DFT results

compound & space group & expt. & method & average volume per atom [Å³/atom] \\
\hline
AsGaMnO$_{8}$V & P1, triclinic & - & hybrid DFT (HSE06) & 16.6 \\
O$_{8}$W$_{3}$Zn$_{2}$ & R3m, rhombohedral & - & r²SCANh & 11.4 \\
Ca$_{2}$O$_{5}$Ru & P-1, triclinic & - & DFT (r2SCAN) & 15.6 \\
BO$_{4}$V & C222$_{1}$, orthorhombic & - & hybrid DFT (HSE06) & 14.7 \\
half-Heusler PtSbY & - & volume 23.05 Å³/atom (diffraction) & r²SCAN+rVV10 & 23.5 \\
AuF$_{3}$Zn & P4$_{2}$/mmc, tetragonal & - & DFT (r2SCAN) & 17.1 \\
MnSn$_{2}$ & I4/mcm, tetragonal & volume 20.13 Å³/atom (diffraction) & DFT (r2SCAN) & 21.1 \\
Mn$_{2}$Te$_{5}$Y$_{2}$ & P-4m2, tetragonal & - & r²SCAN+rVV10 & 33.2 \\
MoN$_{2}$ & P6$_{3}$/mmc, hexagonal & - & r²SCAN+rVV10 & 9.4 \\
BiRhV & F-43m, cubic & - & r²SCAN+rVV10 & 19.8 \\
CaOPbSr$_{2}$ & P4/mmm, tetragonal & - & r²SCAN+rVV10 & 25.6 \\
O$_{4}$RuSi & I4$_{1}$md, tetragonal & - & DFT (r2SCAN) & 9.2 \\
O$_{5}$Pd$_{2}$TiTl & P2$_{1}$/c, monoclinic & - & DFT (r2SCAN) & 12.8 \\
SiAs2S5 & P-1 & - & r²SCAN+rVV10 & 24.0 \\
LaO$_{6}$Ra$_{2}$Ta & R-3, rhombohedral & - & DFT (r2SCAN) & 16.8 \\
seifertite (O$_{2}$Si) & - & O2Si (P3221): volume 12.56 Å³/atom (298 K, diffraction) & DFT (r2SCAN) & 7.7 \\